Computed values

Ruddlesden-Popper O$_4$Sr$_2$Ti, +1.5% uniaxial strain along [110] by PET-OMat-S (machine-learned potential) → cell volume per atom 14 A^3/atom; vs measured: unstrained O4Sr2Ti (I4/mmm): volume 13.58 Å³/atom (diffraction)
Ca$_2$F$_2$O$_3$Ti in P4/nmm, on the lattice of Sr2TiO3F2 by HSE06 → mean NN distance 2.121 Å, mean first-shell distance at the Ca site 2.509 Å
MoCo4Pt in F-43m by GGA-PBEsol → net spin moment 0.5 μB per atom
LiCu2F4 in Fd-3m, on the lattice of LiAg2F4 by r²SCAN → DOS within ~0.4 eV of E$_F$ 0.743 states/eV per atom, spin polarization around the Fermi energy -99.78 %, max. atomic spin moment m$_s$ 0.438 Bohr magnetons
Nb$_2$Se$_3$ in P2$_1$/m by r²SCAN → cell volume per atom 21 A^3/atom; vs measured: volume 20.02 Å³/atom (diffraction)
Ca$_4$HfS$_{12}$Zr$_3$ in Pm by HSE06 → cell volume per atom 22 A^3/atom
tetragonal scheelite BiO$_4$V by WC (remark: doubtful: it includes the strain energy of another functional's geometry) → ΔE$_f$ -2.0 eV/atom
Hf$_5$Ir in C2/m by r²SCAN → Debye characteristic temperature from elastic data 244.2 K
Nb4B2PtSe in P-6m2 by GGA-PBEsol → ΔE$_f$ -0.6 eV/atom
S$_2$Zr in P6$_3$mc, -0.5% biaxial strain in the (0001) plane by LDA → hole effective mass (harmonic mean over directions) 0.352 mₑ
Au$_2$CCoMg in P4/mmm, on the lattice of MgRh2CoC by PBEsol+DMFT → max. long-lived d moment (PM state) 0.470 Bohr magnetons, max. instantaneous d moment 1.382 Bohr magnetons, effective mass enhancement 1.625
Au$_2$LaLi$_2$ in I4/mmm by WC → DOS within ~0.2 eV of E$_F$ 0.486 states/eV per atom
orthorhombic-I O$_2$Zr, +1.6% biaxial strain in the (001) plane, other dimensions held by GW (G0W0@HSE06) → calculated direct band gap 5.761 eV; vs measured: unstrained O2Zr (monoclinic, P21/c): smallest direct gap 5.3 eV (electron energy loss spectroscopy)
NbSi in Cmmm by MACE-MPA-0 (machine-learned potential) → ΔE$_f$ -0.3 eV/atom
Al$_5$As$_2$In$_3$P$_6$ in R3m by GGA-PBEsol → conduction-band effective mass 0.37 mₑ
Ca$_4$O$_8$SnW in P4/mmm, on the lattice of Sr4WSnO8 by GGA-PBEsol → calculated band gap 0.0 eV
Pt$_5$Si$_2$Y$_2$ in P4/mmm by GGA-PBEsol (remark: doubtful) → DOS within ~0.2 eV of E$_F$ 0.371 states/eV per atom
PdY in Cmcm by r²SCAN → transverse acoustic velocity v$_T$ in polycrystalline form 1.966 km s⁻¹, Debye characteristic temperature from elastic data 234.0 K
C5H4O3 in P21/c, at 8 GPa by HSE06+D3 → calculated band gap 4.2 eV
Al5As4P in I-4 by r²SCAN → transverse acoustic velocity v$_T$ in polycrystalline form 3.668 km s⁻¹, Debye characteristic temperature from elastic data 430.6 K
AsCrSe$_4$ in C2/m, spins parallel by MVS → calculated band gap 0.0 eV
Ba$_2$BiLuO$_6$ in C2/m by PBEsol+D3(BJ) → calculated direct band gap 1.643 eV
ZnO2 in Pa-3, +3% uniaxial strain along [111], other dimensions held by PET-MAD-S 1.6+D3(BJ) (machine-learned potential) → energy difference ΔE with respect to the unstrained lattice 6.355 meV per atom, axial stress under uniaxial loading (tensile positive) 7.110 GPa
Al$_5$PdY in P4/mmm, -1% uniaxial strain along [100] by HISS+SOC → cell volume per atom 18 A^3/atom